We ran r2SCAN+U on V4O9(OH) (Aem2, orthorhombic) and found that its V/N is 11.9 Å³ per atom.
When Na9Fe4VMo5O28 (R3m, rhombohedral) is calculated with r2SCAN+U, the V/N is 13.2 Å³ per atom.
We ran r²SCAN on intermetallic V3Cr5Ag2 (P4/nmm, tetragonal) and found that its V/N is 13.8 Å³ per atom.
We ran r²SCAN on RuCu3Si3 (C2/m) and found that its V/N is 12.7 Å³ per atom.
We ran r2SCAN+rVV10 on LaCu2Sb2 (P4/nmm) (no spin) and found that its V/N is 21.6 Å³ per atom.
We ran r2SCAN+U on CuNiCoFeO4 (P21/m) and found that its V/N is 10.4 Å³ per atom.
When the barium titanium iridium oxide Ba4TiIr2O12 (P63mc, hexagonal) is calculated with r²SCAN, the V/N is 13.9 Å³ per atom.
When the strontium yttrium gallium telluride SrYGaTe4 (P-31m, trigonal) is calculated with r²SCAN, the V/N is 37.7 Å³ per atom.
When CaTiVCoCu (Cmcm, orthorhombic) is calculated with r²SCAN, the V/N is 19.5 Å³ per atom.
We ran r²SCAN on In7Ge3 (P21/m) and found that its V/N is 25.6 Å³ per atom.
When the zinc zirconium telluride ZnZrTe3 (Pm, monoclinic) is calculated with r2SCAN+rVV10, the V/N is 30.2 Å³ per atom.
When Fe3Ni (Fm-3m) is calculated with r²SCAN, the V/N is 11.6 Å³ per atom.
When the copper aluminum phosphide Cu4AlP2 (Pmm2, orthorhombic) is calculated with r2SCAN+rVV10, the V/N is 13.2 Å³ per atom.
We ran r²SCAN on intermetallic CrRe2IrPd2 (Ima2, orthorhombic) and found that its V/N is 14.5 Å³ per atom.
When ScSi2O6 (P-1, triclinic) is calculated with r²SCAN, the V/N is 12.1 Å³ per atom.
When Ca3TiO5 (C2/m) (no spin) is calculated with r²SCAN, the V/N is 13.7 Å³ per atom.
We ran r2SCAN+U on the calcium silver vanadium oxide CaAg2VO4 (P-1, triclinic) and found that its V/N is 15.0 Å³ per atom.
When the tantalum vanadium germanide TaVGe2 (Pm, monoclinic) is calculated with r²SCAN, the V/N is 16.7 Å³ per atom.
We ran r2SCAN+U+rVV10 on the bismuth nickel hafnium oxide Bi2NiHfO6 (Pc, monoclinic) and found that its V/N is 13.2 Å³ per atom.
We ran r²SCAN on wurtzite-kesterite Ag2ZnSiS4 and found that its V/N is 20.8 Å³ per atom.
We ran r2SCAN+rVV10 on Mg2Sc2Se5 (C2/m) and found that its V/N is 22.5 Å³ per atom.
When Li2V3O5 (P41) is calculated with r2SCAN+U, the V/N is 9.0 Å³ per atom.
We ran rev-vdW-DF2 on the bismuth hafnium chloride BiHfCl7 (Pmc21, orthorhombic) and found that its V/N is 28.9 Å³ per atom.
In experiments on HfSi2 (Cmcm), the volume is 16.23 Å³/atom (diffraction). We ran r²SCAN on ZrSi2-type HfSi2 (spin-restricted) and found that its V/N is 16.2 Å³ per atom.
When BiHg3Se3SBr (P63mc, hexagonal) is calculated with r2SCAN+rVV10, the V/N is 27.5 Å³ per atom.
We ran r²SCAN on the calcium manganese ruthenium oxide Ca2MnRuO6 (P21/c, monoclinic) and found that its V/N is 10.9 Å³ per atom.
We ran r2SCAN+rVV10 on MgGa2SiAs4 (P-42m, tetragonal) and found that its V/N is 22.9 Å³ per atom.
When Cu2Ga5O2N (R-3m, rhombohedral) is calculated with r²SCAN, the V/N is 12.2 Å³ per atom.
We ran r2SCAN+U+rVV10 on CoSbO3 (P4/nmm, tetragonal) and found that its V/N is 12.9 Å³ per atom.
We ran r²SCAN on the ruthenium silicide Ru6Si (Cmcm, orthorhombic) and found that its V/N is 13.2 Å³ per atom.
When MgNiGe3As4 (P3m1, trigonal) is calculated with r2SCAN+rVV10, the V/N is 21.0 Å³ per atom.
We ran r2SCAN+rVV10 on Mn2Au2Te (P4/nmm) and found that its V/N is 21.6 Å³ per atom.